Pd incorporated on the Cu sublattice in SrYCuSe3 (No. 63) (16.7% Pd-doped) was studied in hybrid DFT (HSE06), where its calculated maximum gap around the Fermi energy equals 1.732 eV and its calculated energy gap between occupied and unoccupied states equals 0.000 eV.
Ge substituting for C (site 5 of 8) in Ti3Si5C8 (R3m) (3.12% Ge) was studied in hybrid DFT (HSE06), where its calculated maximum gap around the Fermi energy equals 0.435 eV and its calculated energy gap between occupied and unoccupied states equals 0.435 eV.
Au incorporated on the Si sublattice in In2Si2O7 (indium pyrosilicate) (No. 227) (1 in every 8 substituted) was studied in DFT (r2SCAN), where its calculated maximum gap around the Fermi energy equals 0.923 eV and its calculated energy gap between occupied and unoccupied states equals 0.923 eV.
Within mTASK, BSiPN4 (No. 146) is found to have a calculated maximum gap around the Fermi energy of 6.027 eV and a calculated energy gap between occupied and unoccupied states of 6.027 eV.
Within GW (G0W0@r²SCAN), In2Ga2Al3N7 (R3m) is found to have a calculated maximum gap around the Fermi energy of 1.862 eV and a calculated energy gap between occupied and unoccupied states of 1.862 eV.
Within DFT-LDA, anosovite-type tritantalum pentanitride is found to have a calculated maximum gap around the Fermi energy of 1.104 eV and a calculated energy gap between occupied and unoccupied states of 1.104 eV.
A neutral missing In atom (site 1 of 2) in ZnIn2VO6 (No. 1) (cell size N_atoms = 30) was studied in DFT (r2SCAN), where its calculated maximum gap around the Fermi energy equals 2.069 eV and its calculated energy gap between occupied and unoccupied states equals 2.069 eV.
Ga incorporated on the Cd sublattice in Cd2HgSeTe2 (No. 36) (8.33% Ga-doped) was studied in hybrid DFT (HSE06), where its calculated maximum gap around the Fermi energy equals 0.785 eV and its calculated energy gap between occupied and unoccupied states equals 0.000 eV.
Experiment gives undoped GaAs (phase not stated) a band gap of 1.4 eV (direct, absorption edge). Within hybrid DFT (HSE06), Br incorporated on the As sublattice in SC16 gallium(III) arsenide (1 in every 16 substituted) is found to have a calculated maximum gap around the Fermi energy of 0.474 eV and a calculated energy gap between occupied and unoccupied states of 0.474 eV.
As measured, undoped CrSi2 (C40, P6222) has a band gap of 0.35 eV (single crystal). Within LDA (VWN), Zn incorporated on the Si sublattice in hexagonal chromium disilicide (1 in every 18 substituted) is found to have a calculated maximum gap around the Fermi energy of 0.264 eV and a calculated energy gap between occupied and unoccupied states of 0.000 eV.
Mg2CdZnS4 (No. 121) was studied in SG4, where its calculated maximum gap around the Fermi energy equals 2.320 eV and its calculated energy gap between occupied and unoccupied states equals 2.320 eV.
As incorporated on the P sublattice in BaMnP2S8 (No. 147) (1 in every 6 substituted) was studied in hybrid DFT (HSE06) (remark: doubtful: the result may have an error that comes from the set-up or the analysis), where its calculated maximum gap around the Fermi energy equals 0.618 eV.
Al incorporated on the Pb sublattice (next to 2 S and 4 Se) in Pb7S2Se2Te3 (No. 2) (1 in every 14 substituted) was studied in hybrid DFT (HSE06), where its calculated maximum gap around the Fermi energy equals 0.990 eV and its calculated energy gap between occupied and unoccupied states equals 0.000 eV.
Cs3RbTe2 (No. 115) was studied in vdW-DF-C09, where its calculated maximum gap around the Fermi energy equals 1.749 eV and its calculated energy gap between occupied and unoccupied states equals 1.749 eV.
Within DD-RSH-CAM, HPbSeBr (No. 12) is found to have a calculated maximum gap around the Fermi energy of 2.727 eV and a calculated energy gap between occupied and unoccupied states of 2.727 eV.
As measured, undoped HfS3 (ZrSe3 type, P21/m) has an optical gap of 2.8 eV (optical absorption). Within r²SCANh, Ce incorporated on the Hf sublattice in HfS3 (hafnium trisulphide) (No. 11) (1 in every 12 substituted) is found to have a calculated maximum gap around the Fermi energy of 1.963 eV and a calculated energy gap between occupied and unoccupied states of 1.963 eV.
Within hybrid DFT (HSE06), Mg3Cd2Zn3S8 (No. 6) is found to have a calculated maximum gap around the Fermi energy of 2.950 eV and a calculated energy gap between occupied and unoccupied states of 2.950 eV.
Within DD-RSH-CAM, BaZn2B2O6 (No. 2) is found to have a calculated maximum gap around the Fermi energy of 7.332 eV and a calculated energy gap between occupied and unoccupied states of 7.332 eV.
Within mTASK, a neutral Au vacancy in YAuO2 (R-3m) (28-atom cell) is found to have a calculated maximum gap around the Fermi energy of 4.418 eV and a calculated energy gap between occupied and unoccupied states of 0.000 eV.
When undoped Ga2PAs (alloy, F-43m) is measured, the band gap is 2.0 eV (300 K). Ge incorporated on the Ga sublattice (site 3 of 4) in Ga2PAs (No. 1) (+2% equibiaxial strain in (010) ∥ cubic {110}, replacing 1 in every 16) was studied in DFT-LDA, where its calculated maximum gap around the Fermi energy equals 0.325 eV and its calculated energy gap between occupied and unoccupied states equals 0.000 eV.
O incorporated on the S sublattice (site 4 of 4) in Y2MnS4 (No. 36) (1 in every 16 substituted) was studied in DFT (r2SCAN) (remark: not the ground state), where its calculated maximum gap around the Fermi energy equals 0.776 eV and its calculated energy gap between occupied and unoccupied states equals 0.776 eV.
Within DFT (r2SCAN), C incorporated on the N sublattice (site 1 of 4) in GeSiN2O (No. 7) (1 in every 16 substituted) is found to have a calculated maximum gap around the Fermi energy of 1.828 eV and a calculated energy gap between occupied and unoccupied states of 1.828 eV.
Within hybrid DFT (HSE06), KNa4CuO2Se (No. 123) is found to have a calculated maximum gap around the Fermi energy of 2.825 eV and a calculated energy gap between occupied and unoccupied states of 2.825 eV.
As measured, undoped SnS2 (hexagonal, P-3m1) has a band gap of 2.3 eV. B incorporated on the Sn sublattice in berndtite (tin(IV) sulfide) (No. 164) (1 in every 9 substituted) was studied in B3PW91, where its calculated maximum gap around the Fermi energy equals 1.241 eV, its calculated energy gap between occupied and unoccupied states equals 0.798 eV, its net spin magnetisation per cell equals 1 μB and its largest atomic spin magnetic moment equals 0.231 μB.
Ge incorporated on the Si sublattice in HfSn2SiO8 (No. 119) (1 in every 4 substituted) was studied in WC, where its calculated maximum gap around the Fermi energy equals 2.282 eV and its calculated energy gap between occupied and unoccupied states equals 2.282 eV.
A neutral missing In atom in CuHg2InSe4 (No. 8) (cell size N_atoms = 32) was studied in hybrid DFT (HSE06), where its calculated maximum gap around the Fermi energy equals 0.327 eV and its calculated energy gap between occupied and unoccupied states equals 0.000 eV.
Within HSE03, Ti substituting for In in AgCd2InS4 (I-42m) (1 in 5) is found to have a calculated maximum gap around the Fermi energy of 1.028 eV, a calculated energy gap between occupied and unoccupied states of 0.753 eV, a net spin magnetisation per cell of 1 μB and a largest atomic spin magnetic moment of 0.825 μB.
Mg2Cd3ZnTe6 (No. 115) was studied in HLE16, where its calculated maximum gap around the Fermi energy equals 2.087 eV and its calculated energy gap between occupied and unoccupied states equals 2.087 eV.
Within rVV10, MnAt2 (No. 12) is found to have a calculated maximum gap around the Fermi energy of 0.986 eV and a calculated energy gap between occupied and unoccupied states of 0.986 eV.
SbAsTe3 (No. 12) was studied in r²SCAN+D3(BJ), where its calculated maximum gap around the Fermi energy equals 0.272 eV and its calculated energy gap between occupied and unoccupied states equals 0.272 eV.
A neutral Ca-on-Mg antisite (site 2 of 3) in CaMg5Se6 (C2/m) (36-atom cell) was studied in DD-PBE0, where its calculated maximum gap around the Fermi energy equals 3.422 eV and its calculated energy gap between occupied and unoccupied states equals 3.422 eV.
When undoped GeS (Pnma) is measured, the band gap is 1.8 eV (300 K). Nb incorporated on the Ge sublattice in orthorhombic germanium(II) sulfide (No. 62) (1 in every 16 substituted) was studied in hybrid DFT (HSE06), where its calculated maximum gap around the Fermi energy equals 0.928 eV, its calculated energy gap between occupied and unoccupied states equals 0.928 eV, its net spin magnetisation per cell equals 3 μB and its largest atomic spin magnetic moment equals 1.745 μB.